formula  symmetry  functional  volume [Å³/atom]  lab value
La3Bi2Se3  I4/mmm  r²SCAN+rVV10  29.8  -
Hf5BN3  P3m1  r2SCAN  13.4  -
La3NiInS7  P63  r2SCAN  23.6  volume 23.34 Å³/atom (173 K, diffraction)
CuAlSi2As4  Pmn21  r2SCAN  21.1  -